Computed values

K6NBr3 in Fm-3m, no. 225, in the K6NI3 lattice by r²SCANh -> calculated energy gap 0.51 eV
indium monosulfide in P63/mmc, no. 194, in the InSe lattice by hybrid DFT (HSE06) -> calculated energy gap 1.07 eV [observed: unstrained InS (Pnnm): band gap = 1.9 eV (single crystal, 300 K, optical measurements)]
Si5C3 in R3m, no. 160 by r²SCAN+D3(BJ) -> calculated energy gap 0.00 eV
Al2GaAs3 in Imm2, no. 44, +3% (001) biaxial strain, out-of-plane dimension fixed by HSE06@PBE -> calculated energy gap 1.56 eV
Al2GaIn3N6 in Cm, no. 8, +1.2% equibiaxial strain in (001) by DFT (r2SCAN) -> calculated energy gap 1.29 eV
CuAl2 in P-3m1, no. 164, +1.5% equibiaxial strain in (11-20) by DFT-PBEsol -> calculated energy gap 0.00 eV [observed: unstrained CuAl2 (CuAl2 type, I4/mcm): band gap = 0 eV (a metal, no gap)]
zinc-blende BeS in F-43m by GW (G₀W₀@PBE) -> calculated energy gap 4.49 eV [observed: band gap = 5.5 eV]
AlBa3As3 in Cmce, no. 64, +0.75% [010]/[001] shear strain by HSE06@PBE -> calculated energy gap 1.28 eV
ZrSn3S8 in R-3m, +1.6% uniaxial strain along [0001] by WC -> calculated energy gap 0.47 eV
Cr3GaP in Pm-3m by DFT-PBE -> calculated energy gap 0.00 eV
NbTiSr2O6 in P4/mmm, no. 123 by revTPSS -> calculated energy gap 0.00 eV
WSSe in R3m, no. 160 by GW (G₀W₀@PBEsol) -> calculated energy gap 1.14 eV [observed: WSSe (R3m): optical gap = 1.84 eV (film, 1 layer, photoluminescence band centre)]
ordered SnSe0.5Te1.5 in Imm2, no. 44, in the Mo2SeTe3 lattice by DFT-PBE -> calculated energy gap 0.00 eV
Zn4Hg2Se3Te3 in P3m1, no. 156 by hybrid DFT (HSE06) -> calculated energy gap 0.28 eV
Sn2Ge2SeTe3 in Pm, +0.5% biaxial strain in the (001) plane by PBE0@PBE -> calculated energy gap 1.43 eV
NiCoFe2B4 in Pm, no. 6 by WC -> calculated energy gap 0.00 eV